DFT results

Ga2SSe2 (space group No. 8) by GGA-PBEsol → shear sound speed (polycrystalline) 2.132 km s⁻¹, θ_D^el 246.6 K
SrS3 (strontium sulfide) (space group No. 41) by r2SCAN+D3(BJ) → mean atomic volume 25 A^3/atom
Ac2YTl3Te6 (actinium yttrium thallium telluride) (space group No. 12) by HSE → Ac–neighbour distance averaged over the 6 closest atoms 3.322 Å, Y–neighbour distance averaged over the 6 closest atoms 3.130 Å
Heusler NbCo2Al, sheared by +4.5% between the [001] and [110] axes by HSE → density of states within about 0.2 eV of the Fermi energy 0.234 states/eV per atom, spin polarization around the Fermi energy 8.96 %, maximum site-projected spin moment 1.449 μ_B, total energy per atom referenced to zero strain 11.59 meV atom⁻¹, tangential stress 6.347 GPa [experiment: unstrained NbCo2Al (Fm-3m): ordered moment 0.67 μB (for Co)]
Cs2HgSnTe4 (space group I-42m) by GGA-PBEsol → ΔE_f -0.6 eV/atom
In2GaNSb2 (space group No. 156), under biaxial strain of +3% in the (11-20) plane by HSE → density of states within about 0.2 eV of the Fermi energy 0.139 states/eV per atom
KHI2 (space group I4/mcm), +3% biaxial strain in the (001) plane by r²SCAN (remark: without LO-TO splitting) → ω_max(Γ) 711 cm⁻¹
AgCuCdSnSe2S2 (space group No. 1) by r²SCAN → ΔE_f -0.5 eV/atom
CoNiW2Sb4 (cobalt nickel tungsten antimonide) (space group No. 164) by DFT-LDA → density of states within about 0.2 eV of the Fermi energy 0.449 states/eV per atom
AlAs (aluminum arsenide) by GFN1-xTB (tight binding) → mean atomic volume 22 A^3/atom [experiment: volume 22.67 Å³/atom (diffraction)]
BS (space group No. 164) by DFT-LDA → theoretical bandgap 1.9 eV [experiment: BS (rhombohedral layered r-BS, R-3m): band gap 3.1 eV (powder, 300 K, UV-visible absorption spectroscopy)]
BeZn5S3Te3 (space group No. 156) by vdW-DF3-opt1 → theoretical bandgap 0.1 eV
Ta3In (space group Pm-3n) by GGA-PBEsol → lowest zone-centre optic mode frequency (negative when imaginary) 64.41 cm⁻¹
Ca2Na2SeTeF2 (space group P4mm) by r²SCAN → electron effective mass 0.35 m_0
intermetallic SrNbOsGa (space group No. 216) by r²SCAN → lowest zone-centre optic mode frequency (negative when imaginary) 120.2 cm⁻¹
Na2MnSnI6 (sodium manganese tin iodide) (space group No. 146) by rSCAN → net spin moment 0.5 μ_B/atom
AlSiP (space group No. 156), -4.5% (0001) biaxial strain, out-of-plane dimension fixed by r²SCAN → mean nearest-neighbour (NN) spacing 2.277 Å, shortest Si nearest-neighbour distance 2.244 Å, longest Si–neighbour distance in the first coordination sphere 2.425 Å
Ag2NiSi (silver nickel silicide) (space group No. 194) by GGA-PBEsol → stiffness matrix element C33 137.3 GPa, stiffness matrix element C44 63.10 GPa, ν_VRH 0.346, speed of sound (longitudinal, polycrystalline) 4.791 km s⁻¹, shear sound speed (polycrystalline) 2.326 km s⁻¹, θ_D^el 316.7 K
KLiSe (potassium lithium selenide) (space group No. 129) by PET-OMat-S (machine-learned potential) → G_VRH 15.08 GPa, VRH-averaged elastic modulus E 37.26 GPa, stiffness matrix element C11 46.75 GPa, stiffness matrix element C12 10.48 GPa, stiffness matrix element C13 15.57 GPa, stiffness matrix element C33 35.34 GPa
intermetallic MnZnGa (space group No. 129) by GGA-PBEsol (remark: without LO-TO splitting) → ω_max(Γ) 258 cm⁻¹
intermetallic Mo2CuGa (space group No. 47), lattice fixed to that of V2CuGa by PET-MAD-S 1.6 (machine-learned potential) (remark: without LO-TO splitting) → ω_max(Γ) 288 cm⁻¹
AgAlCl3Br (space group No. 1) by GGA-PBEsol → θ_D^el 110.3 K
AcTlTe2 (space group R-3m) by PET-MAD-S 1.6 (machine-learned potential) → mean atomic volume 41 A^3/atom
BaCu3O4 (barium copper oxide) (space group No. 65) by GGA-PBEsol (remark: doubtful: two programs disagree under PBEsol) → net spin moment 0.1 μ_B/atom
Sr2HfZrO6 (space group Pm) by HSE → theoretical bandgap 5.2 eV
Sr2TaO4 (strontium tantalum oxide) (space group No. 139), external pressure of 2 GPa by TM → mean atomic volume 14 A^3/atom
intermetallic CaMg3La2 (space group No. 123) by r²SCAN → theoretical bandgap 0.0 eV
CdHg6Se5Te2 (space group No. 160) by GGA-PBEsol (remark: without LO-TO splitting) → ω_max(Γ) 186 cm⁻¹
intermetallic Ba2Co3IrCu2 (space group No. 6) by SevenNet-l3i5 (machine-learned potential) → compression modulus 74 GPa
Ba2SrPbTe3S (space group No. 6) by GGA-PBEsol → ΔE_f -1.5 eV/atom
hexagonal delafossite ScCuO2, sheared by +3.38% between the [0001] and [11-20] axes by PET-OMAD-S (machine-learned potential) (remark: doubtful: differences from other cells or methods may come from unequal k-meshes, smearings or other settings) → average lattice thermal conductivity at 300 K 9.184 W/m-K, basal-plane (⊥ c) lattice thermal conductivity at T = 300 K 9.957 W/m-K, κ_L along the c axis at 300 K 7.637 W/m-K, average lattice thermal conductivity of the isotopically pure crystal at 300 K 9.256 W/m-K
AgCl (silver chloride) (space group No. 186) by r²SCAN → mean atomic volume 27 A^3/atom [experiment: AgCl (Fm-3m): volume 21.33 Å³/atom (diffraction)]